First-principles data

With HISS, we obtain for blue gold (AuIn2) (uniaxial [111] strain of +0.8%) a cell volume per atom of 23.5 Å³ per atom. Measurements on unstrained AuIn2 (Fm-3m) find a volume of 22.91 Å³/atom (diffraction). Calculations on Mo2C (P-3m1) with DFT-PBEsol yield a DOS within ~0.2 eV of EF of 0.484 states/eV per atom and an avg. Fermi velocity vF of 6.240 10⁵ m/s. With DFT-r2SCAN, we obtain for Ca2CuAuGa (Cm) a cell volume per atom of 21.7 Å³ per atom. Calculations on Rb2ZnCl4 (I4/mmm) with DFT-HSE06 yield a calculated bandgap energy of 4.78 eV. With PET-OMat-S+D3(BJ) (machine-learned potential), we obtain for monoclinic Ag2CO3 (biaxial ε∥ = -1.5%, (010) plane) a cell volume per atom of 12.3 Å³ per atom. Measurements on unstrained Ag2CO3 (P21/m) find a volume of 12.57 Å³/atom (diffraction). Calculations on V2Si (I4/mcm) with DFT-r2SCAN (remark: without LO-TO splitting) yield a highest Γ-point phonon frequency of 526 1/cm. Calculations on FrCsBr2Cl2 (P-1) with DFT-r2SCAN yield a ΔHf of -1.58 eV per atom. With DFT-r2SCAN, we obtain for Sn3SiO8 (Cmmm) a cell volume per atom of 10.9 Å³ per atom. With DFT-HSE06, we obtain for FeCuN (P4/nmm) (remark: doubtful; without LO-TO splitting) a highest Γ-point phonon frequency of 545 1/cm. Calculations on Cu2ZnZrSe4 (I-42m) (+1.5% [001]/[100] shear strain) with DFT-PBEsol (remark: doubtful) yield an average ε∞ of 10.55 and an orientationally averaged refractive index in the long-wavelength limit of 3.248. Calculations on NaSbSe2 (R-3m) with DFT-HSE06 yield a calculated bandgap energy of 1.14 eV. In the lab, NaSbSe2 (Fm-3m) shows a band gap of 1.3 eV (298 K, approximate). With LAK, we obtain for LiZrPtGa (F-43m) (biaxial ε∥ = +4.5%, (001) plane) a calculated bandgap energy of 1.29 eV. Calculations on RbMgH2F (P4/mmm) with PET-OMAD-S (machine-learned potential) yield a cell volume per atom of 13.5 Å³ per atom. Calculations on Nb3ZnPt4 (I4/mmm) with RPA@r2SCAN yield a ΔH_mix relative to NbPt (P4/mmm) and ZnPt (P4/mmm) of 143.5 meV/atom. Calculations on γ-FeSi2 (+1% biaxial strain parallel to (111), zero out-of-plane strain) with MACE-MPA-0 (machine-learned potential) yield a lowest ω_opt(Γ) (< 0 if imaginary) of 250.0 1/cm. Calculations on Mo3AlCN (P-3m1) with r2SCAN+SOC yield a ΔHf of -0.11 eV per atom.